Simulation summary

DFT-PBEsol predicts that Cd₃Al₂GaSb₃Te₃ [Cm] has a bulk elastic modulus of 47 GPa.

GAM predicts that RbSnInF₆ [P1] (remark: doubtful: it includes the strain energy of another functional's geometry) has an E_form of -2.6 eV atom⁻¹.

DFT-r2SCAN predicts that Ag₂TeS₃ [Cc] has an E_form of -0.1 eV atom⁻¹.

rVV10 predicts that Bi3InS6 [R3m] (+4.5% biaxial strain in the (0001) plane) has a strain-induced change in total energy of 29.50 meV per atom and an average in-plane normal stress (+ tensile, − compressive) of 3.889 GPa.

r2SCAN+D3(BJ)-ATM predicts that Li₂RaGeSe₄ [I4̄2m] has a harmonic mean of the directional hole effective masses of 0.823 m0.

CHGNet 0.3.0 (machine-learned potential) predicts that La3LuO6 [P3m1] (at 5 GPa) has a cell volume per atom of 15 Å³ per atom.

SevenNet-l3i5 (machine-learned potential) gives LaAuIn₅ [P4/mmm] a cell volume per atom of 26 Å³ per atom.

DFT-r2SCAN gives orthorhombic NiGe [Pnma] (-1.5% uniaxial strain along [010]) an a of 5.331 angstrom, a lattice constant b of 3.413 angstrom, a lattice parameter c of 5.832 angstrom, a D_calc of 8.221 g cm⁻³, an average nearest-neighbor distance of 2.325 angstrom and a distance from nickel to the closest atom in its first coordination shell of 2.325 angstrom. Experimentally, NiGe (Pnma) has a = 5.4, b = 3.45, c = 5.85 Å (powder, X-ray diffraction, on the paper's own axes).

DFT-r2SCAN gives AlScIrPt [F4̄3m] an average DOS within approximately ±0.2 eV of the Fermi level of 0.556 states/eV per atom, an average Fermi velocity of 5.419 10⁵ m/s, a polarization-averaged intraband plasma energy of 5.875 eV and a (ρλ)_avg over directions of 9.413 10⁻¹⁶ Ω m².

DFT-PBEsol predicts that Ga₂AlNP₂ [Imm2] (at 2 GPa) has a lowest q = 0 optical phonon frequency ν_opt (minus sign if imaginary) of 87.14 cm⁻¹, a direction-averaged lattice contribution to the thermal conductivity at room temperature of 30.92 W m-1 K-1 and an average lattice thermal conductivity of the isotopically pure crystal at room temperature of 31.66 W m-1 K-1.

N12 predicts that SrPbTi2O6 [Pmm2] has a cell volume per atom of 12 Å³ per atom.

DFT-HSE06 gives SrHg₂Mg₂ [I4/mmm] a cell volume per atom of 27 Å³ per atom.

G0W0+BSE predicts that Rb₂NaLiSe₂ [P4̄m2] (keeping the Rb₂NaLiS₂ lattice) has a BSE refractive index at 589 nm of 2.081.

rVV10 gives PtSSe [R3̄m] (sheared by +3.6% between the [11̄00] and [0001] axes) (remark: without LO-TO splitting) a highest phonon wavenumber at q = 0 (without LO–TO splitting) of 310 cm⁻¹.

DFT (LDA) gives SiGe [Pmma] a computed E_g of 0.3 eV. As measured, Si0.5Ge0.5 (alloy, amorphous) has an optical gap of 1.45 eV (film, hydrogenated a-Si,Ge:H, about 50 at.% Ge, glow discharge, Tauc plot).

DFT-r2SCAN predicts that Ir₆Zn₃Al₂Ga [Immm] (sheared by +3.6% between the [001] and [010] axes) has an average DOS within approximately ±0.4 eV of the Fermi level of 0.265 states/eV per atom, a strain-induced change in total energy of 7.319 meV per atom and a shearing stress of 4.798 GPa.

HSEsol gives V2WMo [Fm-3m] (at 6 GPa) an average DOS within approximately ±0.2 eV of the Fermi level of 0.560 states/eV per atom and an average Fermi velocity of 7.739 10⁵ m/s.

DFT-PBEsol gives Pb₂CoZnO₂Se₂ [P3m1] (remark: not the ground state; without LO-TO splitting) a highest phonon wavenumber at q = 0 (without LO–TO splitting) of 551 cm⁻¹.

SevenNet-0 (machine-learned potential) predicts that Na₂ZnO₂ [Ibam] has a lowest q = 0 optical phonon frequency ν_opt (minus sign if imaginary) of -74.58 cm⁻¹.

DFT-HSE06 predicts that Pb₃SnTe₄ [C2/m] (remark: doubtful) has a harmonic mean of the directional hole effective masses of 0.108 m0.

DFT-PBEsol predicts that MoPtCu [P6̄m2] has a lowest q = 0 optical phonon frequency ν_opt (minus sign if imaginary) of 81.45 cm⁻¹.

DFT-HSE06 gives SrZnInAl₂ [Imm2] (remark: without LO-TO splitting) a highest phonon wavenumber at q = 0 (without LO–TO splitting) of 319 cm⁻¹.

EV93 predicts that CsNaIn₂Br₄ [P2/m] has a harmonic mean of the directional hole effective masses of 1.167 m0.

DFT-HSE06 gives D022 NbPd₃ [I4/mmm] ((110)-plane biaxial strain: -1%) a lowest q = 0 optical phonon frequency ν_opt (minus sign if imaginary) of 142.6 cm⁻¹.